TaHf3N4 [No. 25], +0.75% uniaxial strain along [100] | DFT (PBEsol) | volume: 11.2 Å³/atom
Ta2WN3 [Cm] | PET-OMAD-S (machine-learned potential) | volume: 10.5 Å³/atom
HfAuCuZn [F-43m] | HSEsol | volume: 15.8 Å³/atom
Al5Ir [No. 140] | DFT (PBEsol) | volume: 16.5 Å³/atom
Cu2CaSr [No. 225] | r2SCAN meta-GGA | volume: 24.3 Å³/atom
Tl2PdF6 [No. 225], -0.75% uniaxial strain along [110] | r2SCAN meta-GGA | volume: 17.3 Å³/atom
TiAg4Te4 [No. 121] | HSE06 hybrid DFT | volume: 29.9 Å³/atom
CoZn2MnSe4 [No. 111], +1.5% uniaxial strain along [001] | r2SCAN meta-GGA | volume: 23.4 Å³/atom
LuAl [Pm-3m] | HSE06 hybrid DFT | volume: 21.8 Å³/atom
TiSi [No. 11] | DFT-LDA | volume: 14.1 Å³/atom
GaIn3P3As [No. 38], +1% biaxial strain in the (001) plane | r2SCAN meta-GGA | volume: 25.2 Å³/atom
half-Heusler RuZrTe, +0.8% uniaxial strain along [111] | HSE06 hybrid DFT | volume: 20.4 Å³/atom
AgGeP [No. 160] | r2SCAN meta-GGA | volume: 22.1 Å³/atom
Ba2Sr2ZnCd [Amm2] | r2SCAN+SOC | volume: 42.2 Å³/atom
PbSnGe3Si3 [No. 6] | SCAN | volume: 25.1 Å³/atom
PtRu2 [No. 189] | DFT (PBEsol) | volume: 13.9 Å³/atom
H2GaBr5 [No. 1] | rVV10 | volume: 26.6 Å³/atom
stannite-type HgCu2GeS4 | HSE12s+SOC | volume: 20.2 Å³/atom [measured: volume 19.84 Å³/atom (diffraction)]
ZnSe [No. 194] | DFT (PBEsol) | volume: 18.4 Å³/atom [measured: ZnSe (F-43m): volume 22.55 Å³/atom (diffraction)]
γ-AlTi [No. 123] | EAM (force field) | volume: 17.4 Å³/atom
NaK5O2Po [No. 123] | DFT-LDA | volume: 29.5 Å³/atom
Ga2Te3 [No. 9] | PET-OMat-S (machine-learned potential) | volume: 33.1 Å³/atom
Y2ScPt6Pd3 [C2/m], +1.5% biaxial strain in the (010) plane | HSE06 hybrid DFT | volume: 17.0 Å³/atom
O3-CoNaO2 [No. 166], -2% biaxial strain in the (0001) plane | PET-MAD-S 1.6+D3(BJ) (machine-learned potential) | volume: 8.9 Å³/atom